| Formula | Symmetry | Case | observed | Theory | Calculated band gap [eV] |
|---|---|---|---|---|---|
| YCu$_{4}$Zn$_{2}$ (100) surface | I4/mmm, No. 139 | 6.4 Å film | - | DFT (PBEsol) | 0.00 |
| CsPb$_{2}$Cl$_{5}$ (100) surface | Immm, No. 71 | 4.3 Å film | bulk CsPb2Cl5 (tetragonal layered, I4/mcm): optical gap 4.27 eV (optical absorption) | hybrid DFT (HSE06) | 4.59 |